In experiments on TiS2 (P-3m1), the volume is 19.14 Å³/atom (diffraction). We ran optB86b-vdW on 1T-TiS$_{2}$ [P-3m1, #164] and found that its mean atomic volume is 18.8 Å³ per atom.

When the (100) Th3P4-type Zr$_{3}$N$_{4}$ surface is calculated with r2SCAN meta-GGA, the γ$_{surf}$ is 2.10 J/m².

We ran r2SCAN+rVV10 on the cesium nickel arsenide CsNi$_{2}$As$_{2}$ [C2/m, #12] and found that its magnetic moment per atom is 0.00 Bohr magnetons per atom.

We ran r2SCAN+rVV10 on PbSBr [C2/m, #12] and found that its G is 10 GPa and its Young's modulus E is 27 GPa.

When GaAl2As3 [Cc] is calculated with HSE06 hybrid DFT, the mean atomic volume is 22.9 Å³ per atom.

We ran r2SCAN meta-GGA on the zirconium titanium nitride Zr$_{2}$TiN$_{3}$ [P-3m1, #164] and found that its magnetic moment per atom is 0.00 Bohr magnetons per atom.

We ran r2SCAN meta-GGA on the (321) surface of YMn7O12 [Im-3] and found that its γ$_{surf}$ is 1.23 J/m².

When TiNb$_{4}$Mo$_{3}$ intermetallic [Im-3m, #229] is calculated with r2SCAN meta-GGA, the bulk modulus B is 200 GPa.

We ran DD-r2SCANH with spin-orbit coupling on the barium copper scandium sulfide BaCuScS$_{3}$ [Cmcm, #63] and found that its difference between the lowest direct and fundamental band gaps (E$_{dir}$ − E$_{g}$) in DD-r2SCANH is 0.20 eV.

When γ-Ca$_{2}$GeO$_{4}$ is calculated with DD-r2SCANH with spin-orbit coupling, the calculated electronic band gap is 7.26 eV.

We ran r2SCAN meta-GGA on CaRh intermetallic [Pm-3m, #221] and found that its magnetic moment per atom is 0.00 Bohr magnetons per atom.

We ran r2SCANh on ordered In$_{0.0625}$Ga$_{0.9375}$N [Im-3m, #229] and found that its calculated electronic band gap is 1.72 eV.

We ran r2SCAN meta-GGA on grossite (CaAl$_{4}$O$_{7}$) and found that its surface oxygen vacancy formation energy is 6.24 eV.

We ran r2SCAN meta-GGA on the scandium arsenide Sc$_{5}$As$_{2}$ [C2/c, #15] and found that its enthalpy of formation is -0.91 eV atom⁻¹.

We ran r2SCAN meta-GGA on a (310) slab of strontium ruthenium antimonide SrRu$_{4}$Sb$_{12}$ [Im-3, #204] and found that its γ$_{surf}$ is 0.93 J/m².

We ran r2SCAN meta-GGA on the titanium gallium carbide Ti$_{4}$GaC$_{2}$ [R-3m, #166] and found that its magnetic moment per atom is 0.00 Bohr magnetons per atom.

We ran the study of a defect (r2SCAN+rVV10, against HSE06's band edges) on interstitial Cl in Hg2CdTe2S [Cmc21] and found that its E$_{form}$ (mid-gap Fermi level, growth conditions favoring the defect) is 1.06 eV and its midgap interstitial formation energy E$_{form}$ relative to the elemental phase is -0.38 eV.

We ran r2SCAN meta-GGA on the (103) surface of LaPd2Ga2 [P4/nmm] and found that its vacuum work function is 3.83 eV.

When the titanium tin carbide Ti$_{5}$Sn$_{2}$C$_{3}$ [R-3m, #166] is calculated with r2SCAN meta-GGA, the mean atomic volume is 13.9 Å³ per atom.

We ran r2SCAN+D4 on the (10-2) Bi$_{3}$SbSe$_{6}$ surface [P2$_{1}$/m, #11] and found that its γ$_{surf}$ is 0.22 J/m².

We ran r2SCAN+rVV10 on the cesium lutetium cadmium telluride CsLuCdTe$_{3}$ [Cmcm, #63] and found that its enthalpy of formation is -1.24 eV atom⁻¹.

We ran r2SCAN+rVV10 on the (11-20) surface of ZnIn4P4S [R3m] and found that its ionization potential (IP) is 5.43 eV.

We ran r2SCAN meta-GGA on SmMgAu intermetallic [P-62m, #189] and found that its mean atomic volume is 23.5 Å³ per atom.

We ran r2SCAN meta-GGA on Ag$_{4}$Al$_{7}$ intermetallic [C2/m, #12] and found that its G is 42 GPa and its Young's modulus E is 111 GPa.